DFT results

[HSE] LiBi3S5 in C2/m: calculated band gap = 1.77 eV
[r2SCAN+U] lanthanum cobaltite in C2/c: calculated band gap = 2.42 eV; vs observed: LaCoO3 (R-3c): band gap 0.3 eV (at an unstated temperature, by optical conductivity)
[r²SCAN] TaNb₂Se₄ in C2/m: calculated band gap = 0.00 eV
[HSE] Tl₃Sr₂US₆ in C2/m: calculated band gap = 2.30 eV